Simulation summary

formula & symmetry & system & theory & remark & result & expt. \\
\hline
osbornite (TiN) & - & +1% (001) biaxial strain & PET-MAD-S 1.6 (machine-learned potential) & - & volume 9.7 Å³/atom & unstrained TiN (Fm-3m): volume 9.49 Å³/atom (diffraction) \\
Li3PbGaTe4 & P-43m & - & DFT (r2SCAN) & - & volume 31.1 Å³/atom & - \\
AlN & Fm-3m & - & DFT (PBEsol) & - & theoretical band gap 4.36 eV & AlN (phase not stated): band gap 6.2 eV (extrapolated to 0 K, Varshni fit) \\
hexagonal La2O3 & P-3m1 & - & WC & doubtful: it includes the strain energy of another functional's geometry & energy relative to the Ia-3 structure -5.02 meV/atom & - \\
LiCrTiO4 & Imma & +0.8% (010) biaxial strain & MACE-MPA-0 (machine-learned potential) & - & volume 10.8 Å³/atom & - \\
ThPt2Ge2 & P4/nmm & -1% (001) biaxial strain & DFT (r2SCAN) & doubtful & energy relative to the unstrained cell 1.821 meV/atom & - \\
Sc2InGaN4 & P21/m & - & DFT (r2SCAN) & - & theoretical band gap 1.80 eV & - \\
Hf3ZrO8 & P-42m & -1.2% (001) biaxial strain & WC & - & theoretical band gap 4.38 eV & - \\
2H-SiC & P63mc & +0.75% shear strain between [1-100] and [0001] & HSE06@PBE & - & theoretical band gap 3.19 eV & unstrained SiC (2H, P63mc): band gap 3.3 eV (298 K, indirect, approximate) \\
K2LiInCl6 & P4/mmm & - & DFT (PBEsol) & - & elastic constant C33 28.01 GPa; elastic constant C44 2.21 GPa; hole mass (harmonic mean over directions) 1.605 m_e & - \\
Sn2ScTaO6 & Fm-3m & in the Sn2FeTaO6 lattice & DFT (PBEsol) & - & theoretical smallest direct gap 1.730 eV & - \\
CdHg2 & P6/mmm & - & DFT (PBE) & - & volume 26.2 Å³/atom & - \\
InAuSb2 & P3m1 & - & PET-OMat-S (machine-learned potential) & - & lowest optical phonon at the zone centre (negative if imaginary) 41.16 cm⁻¹ & - \\
Ta2Nb2VC5 & Imm2 & - & PET-OMat-S (machine-learned potential) & - & shear modulus (Hill average) 173.0 GPa; Young's modulus (Hill average) 433.1 GPa & - \\
Sc2AsPO8 & I-4m2 & -0.75% (001) biaxial strain & DFT (PBEsol) & - & volume 11.0 Å³/atom & - \\
YGaAl4N6 & Cm & - & DFT (PBEsol) & - & energy of formation -1.27 eV/atom & - \\